Within GLLB-SC, ordered GeS0.5Se0.5 in #11 (-2.4% strain along [100], no Poisson relaxation) is found to have a calculated band gap of 1.34 eV. As measured, unstrained GeS0.5Se0.5 (alloy, Pnma) has a band gap of 1.38 eV (polarised absorption and photoreflectance). Within DFT-LDA, Ag3Cu3Sn2 in #6 (+1.6% (001) biaxial strain) is found to have a calculated band gap of 0.00 eV. InSi in #119 (pressurized to 0.5 GPa) was studied in PW91, where its calculated band gap equals 0.00 eV. BrILiRb in #160 was studied in RPBE, where its calculated band gap equals 3.79 eV. zinc-blende InSb in F-43m (+2% uniaxial strain along [001]) was studied in DFT (PBE), where its calculated band gap equals 0.00 eV. Measurements on unstrained InSb (zincblende, F-43m) find a band gap of 0.17 eV (300 K). cubic perovskite BaO3Ti (+3% (001) biaxial strain) was studied in GW (G₀W₀@PBE), where its calculated band gap equals 2.77 eV. Experiment gives unstrained BaO3Ti (Pm-3m) a band gap of 3.41 eV (thermal gap from high-temperature equilibrium conductivity (above 600 C), conductivity minimum vs PO2). Within DFT-LDA, AuO2 in Fmmm (+3% biaxial strain in the (001) plane, other dimensions held) is found to have a calculated band gap of 0.00 eV. 4H-CSi was studied in GW (G₀W₀@PBEsol), where its calculated band gap equals 3.13 eV. As measured, CSi (P63mc) has a band gap of 3.25 eV (4H, 298 K).